Calculations on IrIn4 (space group P4/mmm) with r²SCAN yield a theoretical density of 8.82 g cm⁻³, a ΔE vs. competing phases of 38 meV per atom, a cohesive energy per atom of 3.53 eV atom⁻¹ and a total density of states (TDOS) at E_F of 0.45 per eV per atom.

With r²SCAN, we obtain for BaCoO3 (space group P2_12_12_1, orthorhombic) a maximum local moment m_max of 2.74 Bohr magnetons, a spontaneous magnetization of 0.00 T and a ferromagnetic stabilization energy relative to the lowest competing magnetic order of -310 meV per magnetic atom. Experimentally, BaCoO3 (hexagonal, chains of face-sharing CoO6 octahedra, P63/mmc) has an ordered moment of 0.53 μB (for Co, neutron powder diffraction).